Computed values

At the DFT-LDA level, NiBr₂ (nickelous bromide) (space group No. 164) shows an atomic volume of 21.4 Å^3/atom. Measurements on NiBr2 (R-3m) find a volume of 24.21 Å³/atom (diffraction).
At the SevenNet-l3i5 (machine-learned potential) level, rhombohedral barium metatitanate (-2.4% axial strain in the [1-100] direction) shows an atomic volume of 13.5 Å^3/atom. In the lab, unstrained BaTiO3 (R3m) shows a volume of 12.84 Å³/atom (diffraction).